At the GGA-PBEsol level, CaGeC2O6 in R-3, no. 148 shows a formation energy of -1.78 eV per atom.
At the rMS-RPBEl level, ordered SnS1.5Te0.5 in P3m1, no. 156 (+1.5% uniaxial deformation along [1-100]) shows a density of states within about 0.2 eV of the Fermi level of 0.240 states/eV per atom.
At the r²SCAN level, Nb2MoAu2 in I4/mmm, no. 139 shows a volume of 17.1 Å³ per atom.
At the r²SCAN level, body-centered cubic Ag3PO4 (+1.6% uniaxial deformation along [001]) shows a theoretical band gap of 0.56 eV.
At the r²SCAN level, CaPdSe2O6 in C2/c shows a theoretical smallest direct gap of 2.068 eV.
At the r²SCAN level, Mg3HgZn4S8 in P3m1, no. 156 shows a formation energy of -1.11 eV per atom.
At the PET-MAD-S 1.6 (machine-learned potential) level, chalcopyrite CuAlS2 in I-42d, no. 122 ((001) biaxial strain, ε = +0.5%) shows a volume of 18.4 Å³ per atom. As measured, unstrained CuAlS2 (I-42d) has a volume of 18.57 Å³/atom (diffraction).
According to PET-OMat-S (machine-learned potential), Nb3Ru2Mo2 in R-3m has a lowest optical phonon at the zone centre (negative if imaginary) of 115.7 cm⁻¹.
At the HSE level, tetragonal perovskite BaTiO3 (+3.6% [100]/[001] shear strain) shows a theoretical smallest direct gap of 4.083 eV, an energy relative to the unstrained cell of 4.103 meV/atom and a shear stress of 3.552 GPa. In the lab, unstrained BaTiO3 (tetragonal, P4mm) shows a smallest direct gap of 3.05 eV (single crystal, 298 K, from k^2 extrapolation, optical absorption edge).
According to GGA-PBEsol, CdBe2S2Se in R3m, no. 160 has a density of 4.163 g/cm³, a mean distance to the nearest neighbour of 2.204 Å, a lattice constant a of 3.654 Å, a lattice constant c of 28.31 Å and a mean distance from the Be site to its 4 nearest neighbours of 2.186 Å.
According to r²SCAN, InGaAl4Sb4As2 in Cm, no. 8 has a formation energy of -0.31 eV per atom.
According to r²SCAN, Ca2MoO5 in C2, no. 5 ((001) biaxial strain, ε = -1.5%) has a volume of 14.8 Å³ per atom.
At the HSE level, Ba2ZrTiN4 in P4mm, no. 99 shows a lattice constant a of 4.047 Å, a lattice constant c of 8.275 Å, a density of 5.755 g/cm³ and a mean distance to the nearest neighbour of 2.182 Å.
At the DFT-LDA level, FeN3O3Br in P63mc (at 2 GPa) shows a theoretical band gap of 1.08 eV.
At the MACE-MPA-0 (machine-learned potential) level, Ni5AgIn9 in P31m, no. 157 shows a volume of 19.1 Å³ per atom.
At the MS0 level, Zr2GaB in R-3m, no. 166 (remark: doubtful: it includes the strain energy of another functional's geometry) shows a formation energy of -0.51 eV per atom.
According to HSE06+D3(BJ), Na2PdI6 in R-3, no. 148 has a theoretical smallest direct gap of 1.322 eV and a hole mass (harmonic mean over directions) of 0.466 m_e.
At the BEEF-vdW level, Ni4Al5 in P-1, no. 2 shows a volume of 12.8 Å³ per atom.
At the r²SCAN level, ordered Si0.5Ge2.5N4 in Pm, no. 6 (+3.6% [001]/[010] shear strain) shows an energy relative to the unstrained cell of 3.809 meV/atom and a shear stress of 2.792 GPa.
At the HSE level, CuAgCdSnSe2Te2 in P1, no. 1 shows a theoretical band gap of 0.60 eV.
According to MACE-MPA-0 (machine-learned potential), CdHg3S2Te2 in R3m, no. 160 (+2% strain along the [1-100] axis, no transverse cell relaxation) has an energy relative to the unstrained cell of 2.390 meV/atom and a uniaxial stress, positive in tension of 1.177 GPa.
According to r2SCAN+SOC, IrCu2Al4 in Cmmm (at 6 GPa) has a density of states within about 0.2 eV of the Fermi level of 0.221 states/eV per atom.
According to B3PW91, LuBi3Mo4N12 in C2 has a theoretical smallest direct gap of 2.302 eV.
According to GGA-PBEsol, Mg3GeO in Pm-3m, no. 221 has a volume of 14.9 Å³ per atom.